Computed values

Calculations on NbHfK2O6 in Fm-3m, No. 225 with PET-OMAD-S (machine-learned potential) yield an atomic volume of 13.4 Å^3/atom.
With DFT (LDA), we obtain for AlZn3Sc4 in R-3m, No. 166 (remark: doubtful: it includes the strain energy of another functional's geometry) a formation energy of -0.42 eV/atom.
With BEEF-vdW, we obtain for Ga2AlN3 in Cmc21 a formation energy of -0.76 eV/atom.
With DFT-r2SCAN, we obtain for epsilon-Ti2N in P4_2/mnm, No. 136 (-0.75% axial strain in the [110] direction) an average DOS within approximately ±0.2 eV of the Fermi level of 0.457 states/eV per atom, an E(ε) − E(0) of 0.851 meV per atom and a uniaxial stress (+ tensile, − compressive) of -2.957 GPa.
Calculations on NbTaBa2O7 in Cm, No. 8 with DFT-HSE06 yield a computed energy band gap of 5.78 eV.
With B1WC, we obtain for ZrAl2BaO6 in P-3m1, No. 164 (same cell size and shape as PbAl2ZrO6) a computed minimum vertical band gap of 3.730 eV.
Calculations on Sn2NiPd in P4/mmm, No. 123 with PET-OMat-S (machine-learned potential) yield an atomic volume of 17.7 Å^3/atom.
With r2SCAN+D3(BJ), we obtain for ScSbSeTe2 in C2/m, No. 12 a computed minimum vertical band gap of 1.075 eV.
Calculations on Al2Cu3PdZr2 in P3m1, No. 156 with EAM (force field) yield an isotropic shear modulus μ (Hill approximation) of 13.07 GPa, an E_VRH of 37.62 GPa, a C11 of 114.6 GPa, a C12 of 109.6 GPa, a C13 of 79.48 GPa and a C33 of 173.7 GPa.
Calculations on r-BN (+2% uniaxial deformation along [11-20], cell otherwise fixed) with DFT-HSE06 yield a computed energy band gap of 5.24 eV. Experimentally, unstrained BN (3-layer polytype, R3m) has an optical gap of 5.95 eV (8 K, micro-photoluminescence).
Calculations on Ni3Co in R-3m, No. 166 (ε_biax = +0.8% in the (0001) plane) with MACE-MPA-0 (machine-learned potential) yield an E(ε) − E(0) of 1.876 meV per atom and an average in-plane normal stress (+ tensile, − compressive) of 3.363 GPa.
With SevenNet-l3i5 (machine-learned potential), we obtain for Nb5Al in Cmmm an atomic volume of 18.0 Å^3/atom.
Calculations on CaAuSb in P63mc with DFT-PBEsol yield a formation energy of -0.84 eV/atom.
With PBE0-1/3, we obtain for AlGa2AsSe3 in Cm, No. 8 an atomic volume of 24.5 Å^3/atom.
Calculations on KGeAs in R3m, No. 160 with PET-OMat-S (machine-learned potential) yield an atomic volume of 28.4 Å^3/atom.
With rev-vdW-DF2, we obtain for SnHgPb2Se4 in P2/m, No. 10 (remark: doubtful: it includes the strain energy of another functional's geometry) a formation energy of -0.40 eV/atom.